DFT results

Formula  Space group  System  Method  Remark  Result  experiment
Cd6SSe5  P3m1  -  PET-OMat-S (machine-learned potential)  -  volume per atom 29.3 Å³/atom  -
FeNi2As2O9  P1  -  PBE+U  -  length of lattice vector a 7.957 angstrom; lattice constant b 8.008 angstrom; c lattice constant 8.028 angstrom  -
Ni8CN  Fm-3m  -  r2SCAN  -  magnetization M 0.42 Bohr magnetons per atom  -
Hf2ZrCrN4  Pmm2  -  MACE-MPA-0 (machine-learned potential)  without LO-TO splitting  ω_max(Γ) 534 cm-1  -
MnFeNi6  P4/mmm  (001) in-plane biaxial strain of +1.6%  r2SCAN  -  DOS within ~0.2 eV of E_F 0.461 states/eV per atom; spin polarization near the Fermi level -38.30 %; largest local spin magnetic moment μ_spin 3.692 μ_B  -
SiGe  Cc  -  PBEsol  -  d_min(Ge–first shell) 2.398 angstrom; largest Ge–ligand distance in the first coordination shell 2.457 angstrom  -
YPbPS  P4/mmm  (001) in-plane biaxial strain of -4.5%  r2SCAN+rVV10  -  volume per atom 22.4 Å³/atom  -
KTaO3  Cmcm  -  PBEsol  -  volume per atom 19.8 Å³/atom  KTaO3 (Pm-3m): volume = 12.69 Å³/atom (298 K, diffraction)